Computed values

Compound; Symmetry; System; Functional; Remark; Electron affinity [eV]; experiment
(110)-oriented 3C-SiC surface; F-43m; hydrogen-terminated film, 6.2 Å thick; DFT-PBEsol; -; 2.82; -
(11-20)-oriented alpha-AlH3 surface; -; 4.4-Å-thick slab; DFT-HSE06; -; 2.97; -
α-PbO; -; 2D sheet, 2-layer-thick film; PBE0@PBE; -; 1.81; -
diamond cubic Si; Fd-3m; (111) surface, 15.8 Å film, hydrogen-capped; DFT (LDA); -; 4.07; -
(11-20)-oriented ScCdInO4 surface; R3m; 8.5-Å-thick slab; DFT-PBE; -; 3.48; -
(11-20)-oriented Sr2OS surface; R-3m; 5.9-Å-thick slab; DFT-PBEsol; -; 2.32; -
(001)-oriented ordered Na2Zn0.5Cd0.5S2 surface; I222; 5.4-Å-thick slab; DFT-r2SCAN; -; 2.25; -
KCl; -; (110) film, about 11 Å thick, with Ag for the outermost K; DFT-PBE; -; 4.73; -
(11-20)-oriented ordered In0.5Ga0.5N surface; P3m1; 10.1-Å-thick slab; revPBE+D3(BJ); -; 4.40; -
(10-10)-oriented wurtzite AlN surface; -; 8.1-Å-thick slab; r²SCAN+D3(BJ); -; 2.83; AlN (wurtzite, P63mc): electron affinity = 1.9 eV (298 K)
BaGe3; P63/mmc; (10-11) surface, 3.8 Å film; DFT-PBEsol; -; 3.17; -
(10-10)-oriented wurtzite InN surface; -; 12.2-Å-thick slab; DFT-HSE06; -; 4.65; InN (P63mc): electron affinity = 5.8 eV
(001)-oriented BiS2 surface; C2/m; 13.2-Å-thick slab; DFT-PBEsol; -; 3.86; -
(010)-oriented gamma-TeO2 surface; P212121; 5.1-Å-thick slab; HSE06@PBE; -; 2.44; -
MgSn2GeO4; -; sheet; DFT-r2SCAN; doubtful; 2.74; -
Sb2Se3; Pnma; 2D sheet, layer count 1; HSE03; -; 4.28; Sb2Se3 (Pnma): electron affinity = 4.15 eV
CdHgTe2; P3m1; (11-20) surface, 6.8 Å film; optB88-vdW; -; 3.68; -
(100)-oriented alpha-WO3 surface; P4/ncc; 10.5-Å-thick slab; DFT-HSE06; -; 6.96; WO3 (P21/c): electron affinity = 6.4 eV
α-GeS; -; 2D sheet, 3-layer-thick film; rev-vdW-DF2; -; 3.76; GeS (Pnma): electron affinity = 4.11 eV (photoemission ionisation energy minus band gap)
(11-20)-oriented ferroelectric LiNbO3 surface; R3c; 7.7-Å-thick slab; DFT-PBE; -; 4.36; LiNbO3 (R3c): electron affinity = 1.5 eV
(110)-oriented zinc-blende HgTe surface; -; 6.9-Å-thick slab; DFT (LDA); -; 4.46; HgTe (F-43m): electron affinity = 5.5 eV
(11-20)-oriented InScO3 surface; R3c; 8.2-Å-thick slab; DFT-r2SCAN; -; 4.23; -
(11-20)-oriented ordered MgS0.5Se0.5 surface; P3m1; 12.5-Å-thick slab; PW91; -; 3.38; -
(010)-oriented CsPbBr3 surface; Pnma; 6.7-Å-thick slab; DFT (LDA); -; 2.72; -
(100)-oriented ordered Ga0.8Al0.2P surface; Imm2; 7.8-Å-thick slab; DFT-PBEsol; -; 4.20; -
(010)-oriented Ga2AlP2As surface; Cm; 5.9-Å-thick slab; PBE0@PBE; -; 4.47; -
WSSe; -; 2D sheet; DFT-PBE; doubtful; 3.91; -
Sn3S2Se4; R3; 2D sheet, 2-layer-thick film; PBE+D3(BJ); doubtful; 5.40; -
(11-20)-oriented ordered Sn0.5Ge0.25Si0.25 surface; R3m; hydrogen-terminated film, 6.4 Å thick; DFT-r2SCAN; -; 3.53; -
(11-20)-oriented ordered Hg0.8Zn0.2Se0.2Te0.8 surface; R3m; 9.0-Å-thick slab; DFT (LDA); -; 4.34; -
GeSnO4; P21/c; (001) surface, 10.3 Å film; HSE06@PBE; -; 5.94; -
(110)-oriented MgHfN2 surface; I-42d; 3.4-Å-thick slab; optB88-vdW; -; 2.48; -